DFT results

## In$_3$Na$_5$O$_4$ (I4/mmm)
optB88-vdW results
density of states within about 0.4 eV of the Fermi level: 0.346 states/eV per atom

## LaAlGe (lanthanum aluminum germanide) (I4$_1$md)
revTPSS results
volume: 23.0 Å³ per atom
experiment: volume 23.23 Å³/atom (diffraction)

## Ba$_3$ZrNb$_2$O$_9$ (P4/mmm)
GGA-PBEsol results
volume: 14.0 Å³ per atom

## SnPtSe4, sheet, +2.4% uniaxial strain in its plane, at right angles to a shortest lattice vector
GGA-PBE results
transverse strain in the plane: -0.456 %

## VO$_2$ (vanadium dioxide) (I4/m), P = 5 GPa
DFT-LDA results
largest spin moment on one atom: 1.105 μB

## Ga$_3$InO$_6$ (Cm), P = 2.5 GPa
SevenNet-l3i5 (machine-learned potential) results
volume: 11.7 Å³ per atom

## Mg$_4$HfSiO$_8$ (F-43m)
PBE0+D3(BJ)-ATM results
theoretical band gap: 6.88 eV

## Ag$_3$In$_3$PbSb (Pm)
GGA-PBE results
density of states within about 0.2 eV of the Fermi level: 0.395 states/eV per atom

## Cu$_2$ZnGeSe$_4$ (CZGSe) (I-4), uniaxial [110] strain of -1%
GGA-PBEsol results
lattice constant c: 11.14 Å
density: 5.633 g/cm³
mean distance to the nearest neighbour: 2.388 Å
shortest distance from Zn to its first shell of neighbours: 2.434 Å
longest distance from Zn to its first shell of neighbours: 2.437 Å
mean transverse strain: 0.309 %
experiment: unstrained Cu2ZnGeSe4 (tetragonal): density 5.52 g/cm³ (calculated from X-ray cell); unstrained Cu2ZnGeSe4 (I-4): a = 5.607, c = 11.04 Å (powder XRD)

## Pb3HfTi2Se9 (Cmmm)
GGA-PBE results
density of states within about 0.4 eV of the Fermi level: 0.339 states/eV per atom

## ScAlN$_2$ (P4/mmm), uniaxial [100] strain of +1%
GGA-PBEsol results
volume: 10.0 Å³ per atom

## Hf$_3$P$_2$S$_3$ (P-62m), uniaxial [11-20] strain of +2.4%
GGA-PBEsol results
mean transverse strain: -0.657 %

## Y$_4$As$_2$Te$_3$ (P-43m)
PET-MAD-S 1.6 (machine-learned potential) results
energy of formation: -1.09 eV per atom

## InGaS$_2$, sheet
HSE06@PBE results
remark: doubtful
electron affinity: 4.11 eV

## ZnAl2Se4 (Fd-3m)
GGA-PBE results
lowest optical phonon at the zone centre (negative if imaginary): 88.06 cm⁻¹

## IrRh2 (P-3m1), -2.4% biaxial strain in the (0001) plane
PET-MAD-S 1.6 (machine-learned potential) results
volume: 13.4 Å³ per atom

## Ga$_2$AlBAs$_4$ (P3m1), uniaxial [1-100] strain of -1.5%
GGA-PBE results
theoretical band gap: 0.00 eV

## rock salt yttrium monophosphide
GGA-PBE results
bulk modulus: 86 GPa

## FeCoPtNi (Pmmm), +1.5% [010]/[100] shear strain
DFT-LDA results
density of states within about 0.2 eV of the Fermi level: 0.772 states/eV per atom
mean Fermi velocity: 3.466 10⁵ m/s
spin polarisation near the Fermi level: -29.32 %
largest spin moment on one atom: 2.705 μB
energy relative to the unstrained cell: 1.530 meV/atom
shear stress: 2.719 GPa

## HfZr$_3$O$_8$ (P-4m2), -2.4% (001) biaxial strain
SevenNet-0 (machine-learned potential) results
volume: 11.2 Å³ per atom

## CaZn3O4 (R3m)
rigid-ion Morse (force field) results
lowest optical phonon at the zone centre (negative if imaginary): 27.56 cm⁻¹

## Al$_3$P$_2$As (P3m1)
GFN1-xTB (tight binding) results
elastic constant C44: 29.72 GPa
Poisson's ratio (Hill average): 0.287
Vickers hardness (empirical estimate): 5.200 GPa
longitudinal speed of sound in a polycrystal: 6.407 km/s
transverse speed of sound in a polycrystal: 3.501 km/s
elastic Debye temperature: 418.3 K

## Fe$_2$CoPd (P4/mmm)
r²SCAN results
net moment: 1.98 μB per atom

## Ruddlesden-Popper strontium orthotitanate (I4/mmm), P = 4 GPa
WC results
volume: 13.1 Å³ per atom
experiment: Sr2TiO4 (I4/mmm) at ambient pressure: volume 13.58 Å³/atom (diffraction)

## FeCoP (Pnma)
CHGNet 0.3.0 (machine-learned potential) results
volume: 10.8 Å³ per atom

## Cd$_3$ZnO$_4$ (C2/m)
r²SCAN results
theoretical band gap: 0.20 eV
experiment: Cd3ZnO4 (alloy, Fm-3m): optical gap 2.8 eV

## Sc$_2$GaN$_3$ (C2/m)
PET-OMAD-S+D3(BJ) (machine-learned potential) results
volume: 10.4 Å³ per atom

## GeSb$_2$STe$_3$, sheet, ε$_{yy}$ = +3%, other strain components zero, y in-plane and ⊥ shortest lattice vector
r²SCAN results
theoretical band gap: 0.48 eV

## rhombohedral CsGeBr3 (R3m)
MACE-MPA-0 (machine-learned potential) results
volume: 38.9 Å³ per atom

## InGaAlP$_3$ (P6$_3$mc)
PET-OMat-S (machine-learned potential) results
volume: 22.7 Å³ per atom

## TiMo (Cmmm), P = 4 GPa
DFT-LDA results
density of states at the Fermi level: 1.020 states/eV per atom
mean Fermi velocity: 5.076 10⁵ m/s

## w-boron nitride (P6$_3$mc)
HSE06@PBE results
theoretical smallest direct gap: 9.905 eV
experiment: BN (hexagonal (h-BN), P63/mmc): smallest direct gap 6.45 eV (film, doped, 300 K, photocurrent excitation spectroscopy)